We ran PBE+D4 on silver gold oxide (AgAuO) [Cmme] and found that its volume is 18 Å³/atom.
As measured, BN (hexagonal (h-BN), P63/mmc) has a smallest direct gap of 6.4 eV (film, 300 K, photocurrent spectroscopy). We ran vdW-DF on boron nitride (BN) [P-6m2] (ε_biax = +4.5% in the (0001) plane) and found that its calculated Eg (direct) is 4.105 eV.
When ReCl6 [R-3] (at 4 GPa) is calculated with r²SCAN+rVV10, the average DOS within approximately ±0.2 eV of the Fermi level is 0.412 states/eV per atom, the spin polarization ratio near the Fermi energy is 99.25 % and the largest local magnetic moment (spin contribution) is 0.939 Bohr magnetons.
We ran MACE-MPA-0 (machine-learned potential) on scandium gallium nitride (Sc5GaN6) [C2/m] and found that its arithmetic mean of the Voigt and Reuss shear moduli is 135.1 GPa and its E_VRH is 329.9 GPa.
Measurements on unstrained GeO2 (P42/mnm) find an electronic permittivity of 4.1 (in the basal plane). Measurements on unstrained GeO2 (tetragonal, rutile, P42/mnm) find a refractive index of 2.05. We ran DFT-PBEsol on tetragonal germanium dioxide (+0.8% [100] uniaxial strain) and found that its lowest Γ-point phonon frequency excluding acoustic modes (imaginary reported as negative) is 153.0 1/cm, its relative permittivity εr (electronic contribution, averaged over directions) is 4.413 and its n∞ (orientational average) is 2.101.
When Mn5Si3 [P63/mcm] is calculated with DFT (LDA), the average DOS within approximately ±0.4 eV of the Fermi level is 1.112 states/eV per atom.
When bismuth aluminum gallium oxide (Bi2AlGaO6) [R3] is calculated with B3LYP, the calculated Eg (direct) is 4.843 eV.
We ran DFT-r2SCAN on GeSiO4 [Pmn21] (+1.5% shear strain between [001] and [100]) and found that its orientationally averaged effective hole mass (harmonic average) is 1.288 m₀, its E_strained − E_unstrained is 1.167 meV per atom and its shear stress is 2.921 GPa.